RuSe2 [Pa-3] was studied in DFT (PBEsol), where its density equals 8.294 g/cm³, its mean distance to the nearest neighbour equals 2.461 Å, its lattice constant a equals 5.919 Å and its mean distance from the Ru site to its 6 nearest neighbours equals 2.461 Å. Measurements on it find a density of 8.25 g/cm³ (pyrite) and a = 5.934 Å (pyrite).
Within PET-MAD-S 1.6 (machine-learned potential), BaCu2S2 [I4/mmm] (+3% biaxial strain in the (001) plane) is found to have a volume of 20 Å³ per atom. Experimentally, unstrained BaCu2S2 (Pnma) has a volume of 19.67 Å³/atom (diffraction).
zinc-blende beryllium selenide (+0.75% uniaxial strain along [111]) was studied in PET-OMAD-S+D3(BJ) (machine-learned potential), where its volume equals 16 Å³ per atom.
ZnCd3Se4 [Cm] was studied in PET-OMAD-S (machine-learned potential), where its bulk modulus equals 53 GPa.
Within DFT-LDA, hcp Zn [P63/mmc] is found to have a density of states within about 0.2 eV of the Fermi level of 0.161 states/eV per atom and a mean Fermi velocity of 15.09 10⁵ m/s.
hexagonal lanthanum oxysulfide (at 4 GPa) was studied in DFT (PBEsol), where its change in volume equals -3.378 %.
cristobalite-like germanium diselenide [I-42d] was studied in PBEsol+SOC, where its electron effective mass equals 0.55 electron masses.
B2 MgAg was studied in DFT (PBEsol), where its lattice constant a equals 3.282 Å, its density equals 6.207 g/cm³, its mean distance to the nearest neighbour equals 2.843 Å and its mean distance from Ag to its 8 nearest neighbours equals 2.843 Å. In experiments on it, a = 3.31 Å (β', powder, 295 K, slightly Ag-rich, 17.34 wt% Mg, X-ray diffraction) and the density is 6.05 g/cm³ (beta', single crystal, 250 K).
YAu [Pm-3m] (on the lattice of YRh) was studied in DFT (r2SCAN), where its calculated band gap equals 0.0 eV.
AlB2-type vanadium diboride [P6/mmm] was studied in AM05, where its density of states within about 0.2 eV of the Fermi level equals 0.389 states/eV per atom, its mean Fermi velocity equals 5.034 10⁵ m/s, its Drude plasma energy (mean over directions) equals 6.184 eV, its Drude plasma energy (in the basal plane) equals 5.895 eV, its Drude plasma energy (along c) equals 6.724 eV and its resistivity times mean free path, ρλ (mean over directions) equals 7.049 10⁻¹⁶ Ω m².
Al2PAs [P3m1] (+1.2% biaxial strain in the (11-20) plane) was studied in hybrid DFT (HSE06), where its calculated band gap equals 2.3 eV.
GaB3P4 [P-43m] was studied in PET-OMAD-S (machine-learned potential), where its bulk modulus equals 136 GPa.